Task: estimate the r2SCAN+rVV10 result for MnAs2Se4 (#12).
Answer: largest sphere-integrated spin magnetic moment 4.33 μB

Q: What does r2SCAN+U give for TlFe(SO4)2 (#148)?
A: The largest sphere-integrated spin magnetic moment is 4.07 μB.

Task: estimate the r2SCAN+U result for Li2NiTiO4 (P2/m).
Answer: largest sphere-integrated spin magnetic moment 1.67 μB

Task: estimate the r2SCAN result for Hf5Mn4Fe (#123).
Answer: largest sphere-integrated spin magnetic moment 3.00 μB

Task: estimate the r2SCAN result for NbV4In (F-43m).
Answer: largest sphere-integrated spin magnetic moment 0.32 μB, avg. spin splitting (VBM − 1 eV to VBM) 0.064 eV, mean spin-splitting energy over the first 1 eV of the unoccupied bands 0.091 eV and energy change from the most favourable altermagnetic order to the most favourable competing order 0.0 meV per magnetic atom

Task: estimate the r2SCAN+U result for SrCrF5 (#14).
Answer: largest sphere-integrated spin magnetic moment 2.36 μB and energy change from the most favourable altermagnetic order to the most favourable competing order 0.0 meV per magnetic atom

When MnCoSi (Pnma) is measured, the ordered moment is 2.6 μB (for Mn, 4.2 K, neutron diffraction).
Q: What does r2SCAN give for Ni2In-type MnCoSi (#194)?
A: The largest sphere-integrated spin magnetic moment is 3.28 μB and the energy change from the most favourable altermagnetic order to the most favourable competing order is -41 meV per magnetic atom.

Task: estimate the r2SCAN result for Cs4AgCd3F12 (#139).
Answer: largest sphere-integrated spin magnetic moment 0.56 μB